Calculated properties

[r²SCAN] beta-PbF2 (remark: without LO-TO splitting): maximum zone-center phonon frequency (no LO-TO splitting) = 249 cm^-1; vs measured: highest zone-centre phonon 257 cm⁻¹ (300 K, Raman scattering)
[GGA-PBEsol] LuBiAl2O6 [P4/mmm] (remark: without LO-TO splitting): maximum zone-center phonon frequency (no LO-TO splitting) = 796 cm^-1
[PBE+D3(BJ)] orthorhombic AlPS4 [P222, no. 16] (remark: without LO-TO splitting): maximum zone-center phonon frequency (no LO-TO splitting) = 586 cm^-1
[GGA-PBEsol] anyuiite (AuPb2) (remark: without LO-TO splitting): maximum zone-center phonon frequency (no LO-TO splitting) = 128 cm^-1
[GGA-PBE] In3GaAs2Bi2 [R3m] (remark: without LO-TO splitting): maximum zone-center phonon frequency (no LO-TO splitting) = 193 cm^-1
[GGA-PBEsol] cubic dysprosium nickel antimonide DyNiSb [F-43m, no. 216] (remark: without LO-TO splitting): maximum zone-center phonon frequency (no LO-TO splitting) = 175 cm^-1
[MACE-MPA-0 (machine-learned potential)] hexagonal Ru3Pd3GeSi2 [P-6, no. 174] (remark: without LO-TO splitting): maximum zone-center phonon frequency (no LO-TO splitting) = 356 cm^-1
[GGA-PBEsol] monoclinic copper gallium aluminum oxide Cu2GaAlO4 [P2/m, no. 10] (remark: without LO-TO splitting): maximum zone-center phonon frequency (no LO-TO splitting) = 729 cm^-1